DFT results

formula & symmetry & case & method & result & experiment \\
\hline
S$_{4}$Sn$_{3}$Te$_{4}$Ti & C2 & - & DFT-r2SCAN & a 12.93 Å; b-axis lattice constant 7.799 Å; lattice parameter c 7.721 Å; mass density 5.155 g/cm^3; mean NN distance 2.630 Å; angle between the a and c axes of the conventional cell 120.4 degrees & - \\
Ca$_{2}$IrNi$_{3}$P$_{4}$ & P$\bar{4}$m2 & at 16 GPa & DFT-r2SCAN & a 3.824 Å; lattice parameter c 9.145 Å; mass density 7.106 g/cm^3; mean NN distance 2.353 Å; shortest P–neighbor distance in the first coordination shell 2.169 Å; distance from phosphorus to the furthest atom in its first coordination sphere 2.320 Å & - \\
AlPt$_{2}$ & Pmma & biaxially strained by -2% in the (100) plane & DFT-r2SCAN & a 16.71 Å; b-axis lattice constant 3.846 Å; lattice parameter c 5.354 Å; mass density 16.11 g/cm^3; mean NN distance 2.578 Å; shortest Al–neighbor distance in the first coordination shell 2.491 Å & AlPt2 (Pmma): a = 16.297, b = 3.921, c = 5.439 Å (on the paper's own axes) \\
Sb$_{2}$Se$_{2}$Te & R$\bar{3}$m & at 2 GPa & HSE06+D3 & a 4.050 Å; lattice parameter c 28.63 Å; mass density 6.480 g/cm^3; mean NN distance 2.838 Å; shortest Te–neighbor distance in the first coordination shell 3.098 Å; distance from tellurium to the furthest atom in its first coordination sphere 3.098 Å & Sb2Se2Te (hexagonal, R-3m) at ambient pressure: a = 4.12, c = 29.5 Å (single crystal, approximate, end of single-phase solid solution range) \\
Ge$_{11}$Si$_{2}$Sn & R3m & at 6 GPa & DFT-r2SCAN & a 3.936 Å; lattice parameter c 67.63 Å; mass density 5.347 g/cm^3; mean NN distance 2.393 Å; shortest Ge–neighbor distance in the first coordination shell 2.349 Å; distance from germanium to the furthest atom in its first coordination sphere 2.572 Å & - \\
Sn2Ge3C & P3m1 & - & DFT-r2SCAN & a 3.967 Å; lattice parameter c 9.884 Å; mass density 5.761 g/cm^3; mean NN distance 2.296 Å & - \\
At$_{2}$ClLa & R3m & biaxially strained by +2% in the (0001) plane & HSE06+D3 & a 4.961 Å; lattice parameter c 22.99 Å; mass density 6.042 g/cm^3; mean NN distance 3.218 Å; shortest Cl–neighbor distance in the first coordination shell 2.864 Å; distance from chlorine to the furthest atom in its first coordination sphere 2.864 Å & - \\
ordered BaAl$_{0.5}$Ga$_{0.5}$SnH & P3m1 & - & DFT-r2SCAN & a 4.579 Å; lattice parameter c 21.46 Å; mass density 5.207 g/cm^3; mean NN distance 2.214 Å; shortest Sn–neighbor distance in the first coordination shell 2.707 Å; distance from tin to the furthest atom in its first coordination sphere 2.727 Å & - \\
GeIn$_{2}$O$_{6}$Pt & R3 & uniaxial strain ε = +1.2% along [0001] & DFT-r2SCAN & a 5.360 Å; lattice parameter c 14.38 Å; mass density 8.259 g/cm^3; mean NN distance 2.002 Å; shortest Ge–neighbor distance in the first coordination shell 1.906 Å; distance from germanium to the furthest atom in its first coordination sphere 1.982 Å & - \\
Cu4ZnCdSn2S8 & C2 & +2% biaxial strain in the (001) plane & DFT-HSE06 & a 7.927 Å; b-axis lattice constant 11.26 Å; lattice parameter c 7.665 Å; mass density 4.494 g/cm^3; mean NN distance 2.375 Å; shortest Sn–neighbor distance in the first coordination shell 2.421 Å & - \\
Pd$_{2}$PtZn$_{6}$ & C2/m & biaxially strained by -2.25% in the (001) plane & DFT-r2SCAN & a 8.734 Å; b-axis lattice constant 3.784 Å; lattice parameter c 8.110 Å; mass density 10.64 g/cm^3; mean NN distance 2.592 Å; shortest Pd–neighbor distance in the first coordination shell 2.572 Å & - \\
Ca$_{8}$Ni$_{3}$Pt & Pm & - & DFT-r2SCAN & a 5.966 Å; b-axis lattice constant 4.046 Å; lattice parameter c 14.57 Å; mass density 3.266 g/cm^3; mean NN distance 2.747 Å; angle between the a and c axes of the conventional cell 90.05 degrees & - \\
AuIn$_{2}$Ni$_{3}$ & P6/mmm & biaxially strained by -2.4% in the (0001) plane & DFT-r2SCAN & a 5.018 Å; lattice parameter c 4.435 Å; mass density 10.35 g/cm^3; mean NN distance 2.556 Å; shortest Au–neighbor distance in the first coordination shell 2.509 Å; distance from gold to the furthest atom in its first coordination sphere 2.509 Å & - \\
tetragonal CHN & - & - & HSE06+D3 & a 4.425 Å; lattice parameter c 4.251 Å; mass density 1.079 g/cm^3; mean NN distance 1.105 Å; shortest C–neighbor distance in the first coordination shell 1.083 Å; distance from carbon to the furthest atom in its first coordination sphere 1.149 Å & a = 4.63, c = 4.34 Å (phase I (tetragonal, high-temperature), diffraction) \\
ordered W$_{0.6}$Mo$_{0.4}$ & Fmmm & uniaxial strain ε = +0.75% along [001] & DFT-r2SCAN & a 3.158 Å; b-axis lattice constant 4.478 Å; lattice parameter c 22.50 Å; mass density 15.51 g/cm^3; mean NN distance 2.740 Å; shortest W–neighbor distance in the first coordination shell 2.740 Å & - \\
ordered PtS$_{1.5}$Te$_{0.5}$ & P$\bar{1}$ & at 0.5 GPa & DFT-PBEsol & a 6.132 Å; b-axis lattice constant 6.299 Å; lattice parameter c 7.348 Å; mass density 8.700 g/cm^3; mean NN distance 2.425 Å; shortest Pt–neighbor distance in the first coordination shell 2.375 Å & - \\